Simulation summary

trigonal ZrTe2 (P-3m1) was studied in vdW-DF, where its volume per atom equals 34 Å³ per atom.

Within DFT-PBE, tetragonal MnFePt2 (I-4m2) is found to have a volume per atom of 14 Å³ per atom.

Within DFT-PBEsol, rhombohedral ZnCdGeSiO6 (R3) (uniaxial strain ∥ [0001]: +3%) is found to have a volume per atom of 10 Å³ per atom.

Al2Sn (I4/mmm) was studied in rev-vdW-DF2 (remark: doubtful: it relaxed to a cell whose proportions differ from the given one's by over 8%), where its volume per atom equals 22 Å³ per atom.

tetragonal Ge6SnSe7 (I4/mmm) was studied in PET-OMat-S (machine-learned potential), where its volume per atom equals 24 Å³ per atom.

Within DFT-PBE, tetragonal ordered Ge0.75Si0.25 (P-4m2) (uniaxial strain ∥ [001]: +1%) is found to have a volume per atom of 23 Å³ per atom.

Within DFT-PBE, orthorhombic PtNi5 (Cmmm) (FM ordering) is found to have a volume per atom of 12 Å³ per atom.

zinc-blende AlP (uniaxial strain ∥ [110]: -1.5%) was studied in DFT (LDA), where its volume per atom equals 20 Å³ per atom.

orthorhombic ZrNbSi2 (Pmmm) was studied in DFT-PBE, where its volume per atom equals 17 Å³ per atom.

tetragonal ordered InAs0.25Sb0.75 (P-4m2) was studied in PET-MAD-S 1.6 (machine-learned potential), where its volume per atom equals 33 Å³ per atom.

Within DFT-r2SCAN, t-HfO2 is found to have a volume per atom of 11 Å³ per atom. Experiment gives HfO2 (P21/c) a volume of 11.53 Å³/atom (diffraction).

Within DFT-PBEsol, cubic Zr3N4 (I-43d) is found to have a volume per atom of 16 Å³ per atom.

orthorhombic SiH4 (Cmcm) was studied in DFT-PBEsol, where its volume per atom equals 7 Å³ per atom.

Zn2SSe (Cm) was studied in DFT-r2SCAN, where its volume per atom equals 21 Å³ per atom.

Within MACE-MPA-0 (machine-learned potential), monoclinic In2AlGaO6 (Cm) is found to have a volume per atom of 12 Å³ per atom.

MnFe2Ni3 (Pmmm) (+0.75% biaxial strain in the (100) plane) was studied in PET-OMat-S (machine-learned potential), where its volume per atom equals 12 Å³ per atom.